| compound | symmetry | functional | remark | result | expt. |
|---|---|---|---|---|---|
| GeO4Si | Cmmm, no. 65 | r²SCAN | - | shear modulus (Hill average) 183.4 GPa; Young's modulus (Hill average) 452.4 GPa; Poisson's ratio (Hill average) 0.234; longitudinal speed of sound in a polycrystal 9.946 km/s; transverse speed of sound in a polycrystal 5.864 km/s; elastic Debye temperature 946.1 K | - |
| Fe2S3Te | Pm, no. 6 | SevenNet-l3i5 (machine-learned potential) | - | shear modulus (Hill average) 53.25 GPa; Young's modulus (Hill average) 138.4 GPa; highest zone-centre vibration of the computed cell 417.4 cm⁻¹; energy of mixing from FeTe2 and FeS2 in the Pnnm structure 92.76 meV/atom; Poisson's ratio (Hill average) 0.299; longitudinal speed of sound in a polycrystal 5.570 km/s | - |
| Mg3Zn2O5 | R-3m | SevenNet-l3i5 (machine-learned potential) | - | shear modulus (Hill average) 77.99 GPa; Young's modulus (Hill average) 200.1 GPa; elastic constant C11 273.0 GPa; elastic constant C12 97.85 GPa; elastic constant C13 88.68 GPa; elastic constant C33 285.8 GPa | - |
| AuPb4Pd | I422, no. 97 | PET-OMAD-S (machine-learned potential) | - | shear modulus (Hill average) 15.25 GPa; Young's modulus (Hill average) 42.40 GPa; highest zone-centre vibration of the computed cell 133.2 cm⁻¹; Poisson's ratio (Hill average) 0.390; longitudinal speed of sound in a polycrystal 2.554 km/s; transverse speed of sound in a polycrystal 1.084 km/s | - |
| As2B6N3P | P31m, no. 157 | GGA-PBE | - | shear modulus (Hill average) 133.5 GPa; Young's modulus (Hill average) 324.8 GPa; highest zone-centre vibration of the computed cell 945.3 cm⁻¹; energy of mixing from B2NP and B2NAs in the P3m1 structure 0.258 meV/atom; Poisson's ratio (Hill average) 0.217; Vickers hardness (empirical estimate) 20.15 GPa | - |
| CN2Nb2Ta | Imm2, no. 44 | PET-MAD-S 1.6 (machine-learned potential) | - | shear modulus (Hill average) 126.2 GPa; Young's modulus (Hill average) 329.6 GPa | - |
| GeHfO8SiSn | I-4, no. 82 | MACE-MPA-0 (machine-learned potential) | - | shear modulus (Hill average) 82.51 GPa; Young's modulus (Hill average) 219.7 GPa; elastic constant C11 407.7 GPa; elastic constant C12 172.4 GPa; elastic constant C13 142.8 GPa; elastic constant C33 271.0 GPa | - |
| Pd2SiGe | Pmc21 | PET-OMAD-S (machine-learned potential) | - | shear modulus (Hill average) 52.40 GPa; Young's modulus (Hill average) 140.5 GPa; highest zone-centre vibration of the computed cell 344.1 cm⁻¹; energy of mixing from PdGe and PdSi in the Pnma structure 13.57 meV/atom; Poisson's ratio (Hill average) 0.341; longitudinal speed of sound in a polycrystal 5.024 km/s | - |
| B2NP | R3m | PET-OMat-S (machine-learned potential) | - | shear modulus (Hill average) 186.5 GPa; Young's modulus (Hill average) 434.5 GPa; elastic constant C11 431.1 GPa; elastic constant C12 83.31 GPa; elastic constant C13 87.01 GPa; elastic constant C33 587.6 GPa | - |
| Hf2Si2SeS | P4mm | GGA-PBEsol | doubtful | shear modulus (Hill average) 87.63 GPa; Young's modulus (Hill average) 214.4 GPa; elastic constant C11 254.4 GPa; elastic constant C12 78.66 GPa; elastic constant C13 88.98 GPa; elastic constant C33 162.9 GPa | - |
| AsLi8O12SbV2 | C2, no. 5 | PET-OMat-S (machine-learned potential) | not the ground state | shear modulus (Hill average) 48.66 GPa; Young's modulus (Hill average) 124.5 GPa; highest zone-centre vibration of the computed cell 636.7 cm⁻¹; energy of mixing from Li4SbVO6 and Li4AsVO6 in the C2 structure -0.344 meV/atom; Poisson's ratio (Hill average) 0.279; longitudinal speed of sound in a polycrystal 6.279 km/s | - |
| BaO6SnSrZr | I-4, no. 82 | rigid-ion Morse (force field) | doubtful | shear modulus (Hill average) 94.17 GPa; Young's modulus (Hill average) 235.8 GPa; highest zone-centre vibration of the computed cell 902.9 cm⁻¹; Poisson's ratio (Hill average) 0.252; longitudinal speed of sound in a polycrystal 6.756 km/s; transverse speed of sound in a polycrystal 3.889 km/s | - |
| CHfNTi | Pm, no. 6 | PET-OMat-S (machine-learned potential) | - | shear modulus (Hill average) 166.3 GPa; Young's modulus (Hill average) 405.9 GPa; Poisson's ratio (Hill average) 0.220 | CHfNTi (alloy, Fm-3m): Poisson's ratio = 0.21 (sound velocity) |
| BrCs2I | P4/mmm, no. 123 | DFT-LDA | - | shear modulus (Hill average) 5.80 GPa; Young's modulus (Hill average) 15.42 GPa; energy of mixing from CsI and CsBr in the Fm-3m structure 19.87 meV/atom; Poisson's ratio (Hill average) 0.330; longitudinal speed of sound in a polycrystal 2.359 km/s; transverse speed of sound in a polycrystal 1.190 km/s | - |
| HfIrO8VW | Pmmm, no. 47 | MACE-MPA-0 (machine-learned potential) | - | shear modulus (Hill average) 69.97 GPa; Young's modulus (Hill average) 187.5 GPa; highest zone-centre vibration of the computed cell 742.5 cm⁻¹; energy of mixing from HfWV2O8 and HfWIr2O8 in the Pmmm structure -13.09 meV/atom | - |
| Fe2Co3Al | P4/mmm | PET-OMat-S (machine-learned potential) | - | shear modulus (Hill average) 89.12 GPa; Young's modulus (Hill average) 227.7 GPa; elastic constant C11 236.4 GPa; elastic constant C12 134.7 GPa; elastic constant C13 138.5 GPa; elastic constant C33 238.2 GPa | - |
| Ge3SiSn2 | P3m1, no. 156 | PET-OMat-S (machine-learned potential) | - | shear modulus (Hill average) 32.11 GPa; Young's modulus (Hill average) 79.52 GPa; elastic constant C11 97.11 GPa; elastic constant C12 30.44 GPa; elastic constant C13 22.79 GPa; elastic constant C33 109.7 GPa | - |
| KO3RbSn2 | R-3m, no. 166 | MACE-MPA-0+D3(BJ) (machine-learned potential) | - | shear modulus (Hill average) 18.14 GPa; Young's modulus (Hill average) 43.85 GPa; elastic constant C11 73.05 GPa; elastic constant C12 20.58 GPa; elastic constant C13 6.13 GPa; elastic constant C33 34.33 GPa | - |
| Al2Co3Ir3 | P-6m2, no. 187 | MACE-MPA-0 (machine-learned potential) | - | shear modulus (Hill average) 77.35 GPa; Young's modulus (Hill average) 207.2 GPa; elastic constant C11 331.7 GPa; elastic constant C12 172.7 GPa; elastic constant C13 138.4 GPa; elastic constant C33 370.3 GPa | - |
| GeHfO8Sn2 | Immm, no. 71 | SevenNet-l3i5 (machine-learned potential) | - | shear modulus (Hill average) 87.58 GPa; Young's modulus (Hill average) 226.7 GPa | - |
| GaInSb2 | C2, no. 5 | PET-MAD-S 1.6+D3(BJ) (machine-learned potential) | - | shear modulus (Hill average) 24.61 GPa; Young's modulus (Hill average) 62.72 GPa; Poisson's ratio (Hill average) 0.275; Vickers hardness (empirical estimate) 3.716 GPa | - |
| Ba2HfO6Ru | P4/mmm, no. 123 | SevenNet-0 (machine-learned potential) | not the ground state | shear modulus (Hill average) 77.18 GPa; Young's modulus (Hill average) 198.3 GPa; elastic constant C11 258.9 GPa; elastic constant C12 97.27 GPa; elastic constant C13 100.4 GPa; elastic constant C33 266.8 GPa | - |
| CoFe2Ni2Pt3 | Fmm2, no. 42 | PET-OMat-S (machine-learned potential) | - | shear modulus (Hill average) 80.79 GPa; Young's modulus (Hill average) 211.5 GPa; highest zone-centre vibration of the computed cell 250.2 cm⁻¹; energy of mixing from FePt2Ni and FeCo2Ni in the Pmm2 structure -4.982 meV/atom | - |
| rock-salt InN | Fm-3m, no. 225 | PET-OMAD-S (machine-learned potential) | - | shear modulus (Hill average) 99.46 GPa; Young's modulus (Hill average) 250.2 GPa; elastic constant C11 270.4 GPa; elastic constant C12 123.4 GPa; elastic constant C44 121.8 GPa; Poisson's ratio (Hill average) 0.258 | - |